Task: estimate the mBJ result for rhombohedral C5N4 [R3c, rhombohedral] (+6.75% shear deformation between [1-100] and [11-20]).
Answer: calculated E_g (direct) 6.523 eV

Q: What does PBEsol+D3(BJ) give for monoclinic S4SnTe [P2/m, monoclinic] (+1.5% shear deformation between [100] and [010])?
A: The calculated E_g (direct) is 1.161 eV.

Q: What does WC+SOC give for spinel cadmium aluminate (at a pressure of 4 GPa)?
A: The calculated E_g (direct) is 2.819 eV.

As measured, ZrTiO4 (alloy, Pbcn) has a band gap of 3.65 eV (diffuse reflectance at room temperature).
Q: What does LDA+U give for monoclinic zirconium titanate [C2/m, monoclinic]?
A: The calculated E_g (direct) is 3.156 eV.

Task: estimate the SCAN result for tetragonal Br2Cl4Cs2Te [I4/mmm, tetragonal].
Answer: calculated E_g (direct) 2.707 eV

Task: estimate the HSE06 result for CsRbPdSi2 [P3m1].
Answer: calculated E_g (direct) 0.959 eV and m_h* (harmonic average over directions) 0.653 mₑ

Task: estimate the RS-DDH result for monoclinic C28H22O2S4 [P21/c, monoclinic] (at a pressure of 2 GPa).
Answer: calculated E_g (direct) 2.058 eV

Task: estimate the HSE06 result for triclinic HfLi4Na4O8Ti [P-1, triclinic].
Answer: calculated E_g (direct) 4.511 eV

Q: What does r2SCAN give for cubic O3SnTi [Pm-3m, cubic] (input space group Pmmm, No. 47)?
A: The calculated E_g (direct) is 1.299 eV.

Task: estimate the HSE06 result for rhombohedral Pb5S3SeTe [R3m, rhombohedral].
Answer: calculated E_g (direct) 0.887 eV

Task: estimate the DD-r²SCANH result for ZnN6 [C2].
Answer: calculated E_g (direct) 6.906 eV

Q: What does CAM-B3LYP give for delafossite AgO2Sc?
A: The calculated E_g (direct) is 7.326 eV.

As measured, unstrained Bi2Te2Se (kawazulite, rhombohedral tetradymite-type, R-3m) has a band gap of 0.3 eV (single crystal, 295 K, infrared reflectance with Kramers-Kronig analysis).
Task: estimate the DD-r²SCANH result for tetradymite-type Bi2Te2Se [R-3m] (+1.5% uniaxial strain along [1-100]).
Answer: calculated E_g (direct) 0.567 eV

Task: estimate the HSE06@PBE result for cubic CaHfNaNbO6 [F-43m, cubic] (using the NaSrHfNbO6 cell parameters).
Answer: calculated E_g (direct) 4.408 eV

Q: What does HSE06 give for orthorhombic Li2SiTe3 [Imm2, orthorhombic] (using the Li2GeTe3 cell parameters)?
A: The calculated E_g (direct) is 0.885 eV.

Q: What does HSE03 give for monoclinic MgSc2Se2Te2 [C2, monoclinic] (using the MgAl2Se2Te2 cell parameters)?
A: The calculated E_g (direct) is 2.163 eV and the m_h* (harmonic average over directions) is 1.395 mₑ.